At the DFT-PBE level, Tl2Hg3S4 in C2/c (remark: it relaxed far from the starting structure) shows a formation energy of -0.23 eV per atom.

At the BEEF-vdW, with its ensemble's spread level, cerussite (lead(II) carbonate) in Pnma shows a formation energy of -1.42 eV per atom. In experiments on PbCO3 (Pnma), the formation enthalpy is -699.2 kJ/mol (cerussite, 298.15 K).

According to r2SCANh, Yb-211 (BaYb$_{2}$CuO$_{5}$) has a formation energy of -2.86 eV per atom.

At the OFR2 level, zinc-blende GaSb in F-43m shows a formation energy of -0.18 eV per atom. In the lab, it shows a formation enthalpy of -41.9 kJ/mol, or -0.217 eV per atom.

According to rev-vdW-DF2, tetragonal cerium(III) vanadate in I4$_{1}$/amd has a formation energy of -3.11 eV per atom.

At the DFT-PBEsol level, vanadium aluminium carbide MAX phase shows a formation energy of -0.57 eV per atom. Experiment gives V2AlC (P63/mmc) a formation enthalpy of -188 kJ/mol (give or take 0.037, at 298 K, from a reaction's equilibrium temperature).

At the DFT (LDA) level, rock-salt barium monosulfide in Fm$\bar{3}$m shows a formation energy of -2.19 eV per atom. As measured, BaS (Fm-3m) has a formation enthalpy of -464 kJ/mol (298 K).

At the r2SCAN+D3 level, α-cadmium(II) sulfate shows a formation energy of -1.56 eV per atom. Experiment gives it a formation enthalpy of -933 kJ/mol (orthorhombic, 298 K).